Computed values

With r2SCAN meta-GGA, we obtain for Hf5Zn3 [P4/mmm, no. 123] a volume of 19.0 Å³ per atom.
Calculations on uranium monoantimonide [Fm-3m, no. 225] with optB86b-vdW yield a volume of 28.9 Å³ per atom. In experiments on it, the volume is 29.66 Å³/atom (diffraction).
Calculations on C6H6In2Br2Se4 [P-1, no. 2] (at 1 GPa) with HSE06+D3 yield a volume of 17.6 Å³ per atom.
Calculations on Ce2GeCl2 [P-3m1] (at 4 GPa) with r2SCAN+D3(BJ) yield a volume of 25.2 Å³ per atom.
With GGA-PBEsol, we obtain for Zr5Au3 [P4/mmm, no. 123] a volume of 20.2 Å³ per atom.
Calculations on V3AuN [Pm-3m] with SevenNet-0 (machine-learned potential) yield a volume of 12.5 Å³ per atom.
Calculations on Au4Ag2In3 [C2/m, no. 12] with vdW-DF-cx (remark: doubtful: it relaxed to a cell whose proportions differ from the given one's by over 8%) yield a volume of 19.2 Å³ per atom.
With SevenNet-0 (machine-learned potential), we obtain for Y4Pt4Ga [C2/m] a volume of 21.8 Å³ per atom.
Calculations on Au4Ag2Cd3 [C2/m, no. 12] (-1.6% biaxial strain in the (010) plane) with r2SCAN+D3(BJ) yield a volume of 18.1 Å³ per atom.
Calculations on NbW2Al [I4/mmm, no. 139] with r2SCAN+SOC yield a volume of 16.0 Å³ per atom.
With rev-vdW-DF2, we obtain for carbon dioxide [P42/mnm, no. 136] a volume of 14.2 Å³ per atom. As measured, CO2 (Pa-3) has a volume of 14.82 Å³/atom (150 K, diffraction).
With SOGGA11, we obtain for W2NiPt [Pmm2] (at 2 GPa) a volume of 14.6 Å³ per atom.
With r2SCAN meta-GGA, we obtain for PdZnO2 [R-3m, no. 166] a volume of 11.5 Å³ per atom.
With PET-OMat-S (machine-learned potential), we obtain for TiCoCuAl [F-43m, no. 216] a volume of 13.0 Å³ per atom.
Calculations on YAgCd [C2/m, no. 12] with HSE06 hybrid DFT (remark: doubtful: it relaxed to a cell whose proportions differ from the given one's by over 8%) yield a volume of 23.5 Å³ per atom.
Calculations on scheelite strontium tungsten oxide [I41/a, no. 88] (-3% uniaxial strain along [110]) with PET-OMat-S (machine-learned potential) yield a volume of 15.1 Å³ per atom.
Calculations on Ba2RuFeO6 [Fm-3m, no. 225] (+1.5% uniaxial strain along [111]) with r2SCAN meta-GGA yield a volume of 13.1 Å³ per atom.
With TM, we obtain for Zr3Mo5 [Im-3m, no. 229] a volume of 17.5 Å³ per atom.
With rVV10, we obtain for Pb4Hg2Se5Te [P-3m1] a volume of 29.5 Å³ per atom.
Calculations on LiBi [P63/mmc] with TPSS yield a volume of 23.0 Å³ per atom.
Calculations on InAl4N2P3 [R3m] (+2% biaxial strain in the (0001) plane) with optPBE-vdW yield a volume of 18.3 Å³ per atom.
With PET-OMat-S (machine-learned potential), we obtain for Ba4Zn6TlSiSn8 [I-42m, no. 121] a volume of 27.5 Å³ per atom.
With optB86b-vdW, we obtain for ordered W0.75Mo0.25S2 [Imm2, no. 44] (at 8 GPa) a volume of 16.1 Å³ per atom.
Calculations on La2Zn5In3 [P-4m2] with SOGGA yield a volume of 21.2 Å³ per atom.